First-principles data

At the r2SCAN, for the best-conducting or the mean polarisation level, 2H-TaSe₂ (space group #194) (wavelength: 775, thickness: 10) shows a first plasmon energy Ep (best-conducting or mean polarisation) of 0.99 eV.

At the GGA-PBEsol level, YScS2 (space group R-3m) shows an average volume per atom of 18.7 Å3/atom.

As measured, GaAl2N3 (alloy, P63mc) has a band gap of 4.87 eV (film, optical transmittance and reflectance). According to HSE, GaAl2N3 (space group Cm) has a calculated Eg of 4.71 eV.

At the r²SCAN level, tetragonal ThNBr (space group #129) shows a high-frequency dielectric constant of 5.38, a lowest optical phonon frequency ω_opt(Γ) of 70 cm-1, an ω_max(Γ) with LO–TO splitting of 634 cm-1 and an average frequency of the IR-active modes of 90 cm-1.